SevenNet-0 (machine-learned potential) run on Li2ZnGe [Cmcm, #63] finished: energy of formation = -0.30 eV/atom
SevenNet-l3i5 (machine-learned potential) run on Pt4NiAl5 [P3m1, #156] finished: bulk modulus = 136 GPa
LDA run on YIn3 [Pm-3m, #221], at the lattice parameters of YTl3 finished: bulk modulus = 49 GPa
SevenNet-0 (machine-learned potential) run on TaNb2C3 [C2/m], C2/m order with 50% unlike pairs finished: volume = 11.4 Å³/atom
GFN1-xTB (tight binding) run on BN [Fmm2] finished: energy relative to the P-6m2 structure = 0.12 meV/atom
GGA-PBE run on TaWTe4, sheet finished: work function = 4.90 eV
GGA-PBEsol run on MnV2RuO6 [R3, #146] finished: density of states within about 0.2 eV of the Fermi level = 0.560 states/eV per atom, spin polarisation near the Fermi level = 94.40 %, largest spin moment on one atom = 3.296 μB
GGA-PBEsol run on Al3NPAs [P3m1, #156], under biaxial strain of -2.4% in the (0001) plane finished: lattice constant a = 3.569 Å, lattice constant c = 9.232 Å, density = 3.274 g/cm³, mean distance to the nearest neighbour = 2.131 Å, shortest distance from P to its first shell of neighbours = 2.271 Å, longest distance from P to its first shell of neighbours = 2.349 Å
GGA-PBE run on ST12 Ge, +0.75% [110] uniaxial strain finished: volume = 21.7 Å³/atom; vs observed: unstrained Ge (P43212): volume = 20.45 Å³/atom (diffraction)
GGA-PBE run on H4MnO2BrCl [Cm], +0.5% uniaxial strain along [010] (remark: doubtful) finished: hole mass (harmonic mean over directions) = 2.051 m_e
r²SCAN run on ordered SrHf0.5Ti0.5O3 [Amm2, #38], +1.5% biaxial strain parallel to (001), zero out-of-plane strain (remark: doubtful) finished: hole mass (harmonic mean over directions) = 1.384 m_e, energy relative to the unstrained cell = 6.789 meV/atom
optB88-vdW run on Ni [Fm-3m, #225], (111)-layered antiferromagnetic order (remark: doubtful: it includes the strain energy of another functional's geometry) finished: energy relative to the ferromagnetic start = 50.98 meV per Ni atom
vdW-DF2 run on BiTe [P-3m1], +1.6% biaxial strain in the (0001) plane finished: calculated band gap = 0.00 eV
GGA-PBE run on Sr2SnO4 [I4/mmm, #139], at the lattice parameters of Ba2SnO4 finished: mean distance to the nearest neighbour = 2.269 Å, mean distance from the Sr site to its 9 nearest neighbours = 2.899 Å
r²SCAN run on Sc3InAlN5 [R3m], +3% biaxial strain in the (0001) plane, other dimensions held finished: mean electron mass = 0.46 m_e
PBE+D3(BJ) run on berndtite (SnS2) [P-3m1, #164] finished: static permittivity = 15.4; vs observed: static permittivity = 17.8 (in the basal plane, infrared reflectivity)